Computed values

crystal; symmetry; system; method; remark; result; expt.
CeCu2In; Fm-3m; -; HSE06; doubtful; "spin polarisation of the electronic states near the Fermi level -3.35 %; highest spin moment of any atom 0.961 μ_B"; ordered moment 0.4 μB (single crystal, for Ce, neutron scattering)
tetragonal Gd₂CoAl₄Ge₂; #139; (001) face, 9.7 Å film; PBEsol; doubtful; spin polarisation of the electronic states near the Fermi level -6.39 %; -
Fe2AlSi; P4/mmm; (110) surface, 3.9 Å film; MGGAC; doubtful; spin polarisation of the electronic states near the Fermi level -46.60 %; -
tetragonal FePt₂; #141; (001) face, 5.7 Å film; PBEsol; doubtful; spin polarisation of the electronic states near the Fermi level -29.41 %; -
SrCo2Ga2; I4/mmm; (100) surface, 6.2 Å film; HISS; doubtful; spin polarisation of the electronic states near the Fermi level -1.27 %; -
tetragonal MnAu₁₂Ag₃; #123; -; LDA; -; "spin polarisation of the electronic states near the Fermi level -13.98 %; highest spin moment of any atom 4.098 μ_B"; -
orthorhombic V₂TaMoS₈; #44; -; r²SCAN+D3(BJ); -; "spin polarisation of the electronic states near the Fermi level -9.15 %; highest spin moment of any atom 1.041 μ_B"; -
triclinic Cu₃Nb₂O₈; #2; As_Nb, 1 in 4; PBEsol; not the ground state; "spin polarisation of the electronic states near the Fermi level -5.91 %; highest spin moment of any atom 0.577 μ_B"; -